{"compound": "KS2Sm", "space_group": "#166", "method": "hybrid DFT (HSE06)", "average volume per atom [A^3/atom]": 27.1, "observed": "volume 26.78 Å³/atom (293 K, diffraction)"}
{"compound": "Ga11La6O28Ta", "space_group": "#5", "method": "Meep, on r²SCAN with the gap of HSE06", "wire grid polarizer contrast ratio at 193 nm [dB]": 10.2, "193 nm transmittance as a wire-grid polarizer [%]": 50}
{"compound": "Pd5Se4", "space_group": "#87", "system": "(100) facet", "method": "DFT (r2SCAN)", "work function Φ [eV]": 5.12}
{"compound": "příbramite (CuSbSe2)", "method": "AMSET (on r²SCAN's bands)", "photodiode electron mobility μn [cm²/(V s)]": 55.5, "μp in the photodiode [cm²/(V s)]": 10.0}